GGA-PBE run on perovskite MoEuO3 finished: mean atomic volume = 12.7 Å3/atom
HSE run on AlMn3TlO8 (R-3m, No. 166) finished: calculated minimum direct band gap = 3.02 eV
r2SCAN+rVV10 run on Fe5Cs2O9 (P-3m1, No. 164) finished: enthalpy of formation = -1.71 eV per atom
r²SCAN run on MnO2 (Pbcn) finished: largest local moment = 2.40 Bohr magnetons, saturation magnetic polarisation J_s = 0.00 T, energy by which FM order is favored over the best competing order = -46 meV per magnetic atom [observed: MnO2 (rutile, P42/mnm): ordered moment 2.34 μB (for Mn, neutron scattering)]
r²SCAN run on spinel tricobalt tetrasulfide finished: magnetization M = 0.00 Bohr magnetons per atom
r²SCAN run on CuNaCs2Cl6 (Fm-3m, No. 225) finished: largest local moment = 0.83 Bohr magnetons, saturation magnetic polarisation J_s = 0.00 T, energy by which FM order is favored over the best competing order = -19 meV per magnetic atom
HSEsol run on Sn2CsBr5 (I4/mcm, No. 140) finished: enthalpy of formation = -1.13 eV per atom
r2SCAN+rVV10 run on Cu3TeS3Cl (R3m, No. 160) finished: incompressibility = 64 GPa
r²SCAN run on Pt4YCe (F-43m, No. 216) (remark: the magnetic order is undecided) finished: largest local moment = 0.91 Bohr magnetons, saturation magnetic polarisation J_s = 0.10 T, abs(P(E_F)) = 43 %, energy by which FM order is favored over the best competing order = 3.5 meV per magnetic atom
HSE run on KIF4 (potassium tetrafluoroiodate) (I4/mcm, No. 140) finished: calculated bandgap energy = 4.50 eV
r²SCAN run on BaSrAuBi (P4/nmm) finished: mean atomic volume = 33.9 Å3/atom
HSE run on LuLiBr4 (P2/c, No. 13) finished: calculated bandgap energy = 5.10 eV
HSE run on Bi2GdO4Br (P4/mmm, No. 123) finished: magnetization M = 0.00 Bohr magnetons per atom
r2SCAN+rVV10 run on Cs2PdSe4 (Cmcm) finished: mean atomic volume = 31.5 Å3/atom
GGA-PBE run on Ta4YB4 (Immm, No. 71) finished: enthalpy of formation = -0.56 eV per atom
r²SCAN run on AlZnPSe (Pmc21, No. 26) finished: calculated bandgap energy = 2.62 eV